Computed values

At the r2SCAN-L level, MnP-type nickel germanide shows an average volume per atom of 13.6 Å3/atom. Experimentally, it has a volume of 13.40 Å³/atom (diffraction). According to r2SCAN+U+rVV10, Ag1 O6 V2 [P-1, #2] has an average volume per atom of 14.6 Å3/atom. At the r2SCAN level, La1 O6 Te1 Y1 [P212121, #19] (NSP calculation) shows an average volume per atom of 14.3 Å3/atom. At the r2SCAN level, K1 Mo3 O6 [P-1, #2] shows an average volume per atom of 14.4 Å3/atom. At the r2SCAN+U level, In4 O24 Pb1 V6 Zn1 [C2/m, #12] shows an average volume per atom of 13.4 Å3/atom. At the r2SCAN level, Ga3 Ru1 [P42/mnm, #136] shows an average volume per atom of 17.6 Å3/atom. As measured, it has a volume of 17.56 Å³/atom (diffraction). According to HSE06+D3, Al1 In1 Se3 [P61, #169] has an average volume per atom of 25.4 Å3/atom. At the r2SCAN+rVV10 level, Al2 Mg1 Na1 Sb1 Te3 [Cm, #8] shows an average volume per atom of 32.4 Å3/atom. According to r2SCAN+U, O48 Ti22 W1 [P2/m, #10] has an average volume per atom of 10.7 Å3/atom. According to r2SCAN, KSr2Ti2TaN6 [P4/nmm] has an average volume per atom of 15.3 Å3/atom. According to r2SCAN, Ge5 Hf3 O24 Sr8 [P4/m, #83] has an average volume per atom of 12.0 Å3/atom. According to r2SCAN, Na1 O3 Tc1 [Pn-3, #201] has an average volume per atom of 12.5 Å3/atom.